First-principles data

GGA-PBE run on MgPbSSe (R3m, rhombohedral) finished: softest optical mode frequency at q = 0 (negative if unstable) = 66.96 1/cm
GGA-PBEsol run on Na3LiNb4O12 (C2, monoclinic), biaxial ε∥ = -0.75%, (001) plane finished: calculated smallest direct gap = 3.908 eV
GGA-PBE run on Ag2In (Cm, monoclinic), biaxial ε∥ = +2.4%, (001) plane finished: near-Fermi-level density of states (DOS, window half-width ≈ 0.2 eV) = 0.263 states/eV per atom, E_strained − E_unstrained = 6.736 meV/atom, average in-plane stress (tensile positive) = 2.095 GPa
GGA-PBEsol run on Cu3AsS3 (R3c) finished: hole effective mass (harmonic mean over directions) = 0.617 m₀
HSE run on BiPSeTe2 (R3m) (remark: doubtful: the gap is so narrow that the bands may be crossed or inverted) finished: calculated energy gap = 0.05 eV
GGA-PBE run on Si6GeSn5 (P3m1, trigonal), biaxial ε∥ = -1%, (0001) plane finished: E_strained − E_unstrained = 2.510 meV/atom, average in-plane stress (tensile positive) = -1.465 GPa
MACE-MPA-0 (machine-learned potential) run on Al4PAs2Sb (Pm, monoclinic), uniaxially strained by +1.6% along [001] finished: E_strained − E_unstrained = 1.741 meV/atom, uniaxial stress σ (positive in tension) = 1.452 GPa
HSE run on Sb2S3, sheet, -2% uniaxial strain in its plane, at right angles to a shortest lattice vector finished: valence band maximum below the vacuum level = 5.72 eV
GGA-PBE run on Co4NiSi10 (C2/m, monoclinic), uniaxially strained by -0.8% along [001] finished: near-Fermi-level density of states (DOS, window half-width ≈ 0.4 eV) = 0.289 states/eV per atom, E_strained − E_unstrained = 0.332 meV/atom, uniaxial stress σ (positive in tension) = -1.143 GPa
HSE run on Cr2AlNbSe6 (R3, rhombohedral) finished: maximum spin magnetic moment on a single atom = 3.028 Bohr magnetons
MACE-MPA-0 (machine-learned potential) run on GaAl2Sb3 (I-4m2, tetragonal) finished: softest optical mode frequency at q = 0 (negative if unstable) = 59.63 1/cm
r²SCAN run on Sb2Se3, sheet finished: valence band maximum below the vacuum level = 5.25 eV
WC run on ordered Zr0.5Ti0.5N (P4/mmm, tetragonal), biaxial ε∥ = -2.4%, (001) plane finished: softest optical mode frequency at q = 0 (negative if unstable) = 231.4 1/cm
GGA-PBEsol run on MnSe (R-3m), -2% biaxial strain in the (11-20) plane finished: highest phonon frequency at q = 0 for the cell used in the calculation = 184.0 1/cm, maximum spin magnetic moment on a single atom = 4.002 Bohr magnetons, E_strained − E_unstrained = 6.555 meV/atom, average in-plane stress (tensile positive) = -2.889 GPa
GGA-PBE run on GaIn2AsSb2 (P3m1, trigonal) finished: Hill-averaged shear modulus GH = 22.79 GPa, E_VRH = 57.95 GPa, C11 = 75.02 GPa, C12 = 28.18 GPa, C13 = 22.24 GPa, C33 = 84.91 GPa
GGA-PBE run on ScTaPd2Sn2 (R3m) finished: heat of formation = -0.56 eV atom⁻¹
SevenNet-l3i5 (machine-learned potential) run on BaCuSnS4 (I4mm) finished: heat of formation = -0.55 eV atom⁻¹
GGA-PBE run on SrGeCrNbO6 (F-43m, cubic), fixed SrSnCrNbO6 cell finished: mean NN distance = 2.146 Å, mean Ge-site bond distance (CN = 12) = 2.808 Å
LDA (VWN) run on ordered Ga0.5Al0.5N (P3m1, trigonal), uniaxially strained by -1% along [11-20] finished: calculated smallest direct gap = 2.874 eV
PET-MAD-S 1.6+D3(BJ) (machine-learned potential) run on Hf5S6Se4 (P-3m1), P-3m1 order with 40% unlike pairs finished: atomic volume = 23.4 Å³/atom
AM05 run on TiNbSi4 (I4/mmm) finished: near-Fermi-level density of states (DOS, window half-width ≈ 0.2 eV) = 0.640 states/eV per atom
GGA-PBEsol run on V2MnSi (Fm-3m, cubic) (remark: doubtful) finished: net magnetic moment μ = 0.02 μ_B/atom
GGA-PBE run on In2GaPAs2 (Imm2, orthorhombic) (remark: without LO-TO splitting) finished: highest phonon wavenumber at q = 0 (without LO–TO splitting) = 307 1/cm
PET-OMat-S (machine-learned potential) run on AuNi3 (Pmmm, orthorhombic) finished: heat of formation = 0.08 eV atom⁻¹
PBE+D3(BJ) run on TaW3S7Te (Cm, monoclinic) finished: atomic volume = 18.6 Å³/atom
HSE03 run on elpasolite Cs2NaYBr6 finished: calculated energy gap = 5.25 eV
GGA-PBEsol run on BaY2MnO5 (Immm, orthorhombic) finished: net magnetic moment μ = 0.46 μ_B/atom
r²SCAN0 run on Mn2P2S3Se3 (R3), +3% biaxial strain in the (0001) plane finished: calculated energy gap = 3.33 eV
LDA run on BaZrGe2 (Pmn2_1, orthorhombic), uniaxially strained by -1% along [010] finished: calculated energy gap = 0.00 eV
LDA run on MnFe2Al (R-3m), -2% biaxial strain in the (11-20) plane finished: net magnetic moment μ = 0.00 μ_B/atom; vs measured: unstrained MnFe2Al (Fm-3m): saturation moment per atom 0.3425 μB (2 K, spontaneous magnetization)
SCAN run on Zr2N (P4_2/mnm, tetragonal), uniaxially strained by +2.4% along [001] finished: calculated energy gap = 0.00 eV
GGA-PBEsol run on Y2ScAlO6 (P-6m2), at 6 GPa finished: lattice parameter a = 3.473 Å, lattice parameter c = 11.60 Å, density = 4.739 g/cm3, mean NN distance = 1.988 Å, distance from aluminum to the closest atom in its first coordination shell = 1.776 Å, first-shell Al bond distance (max.) = 1.776 Å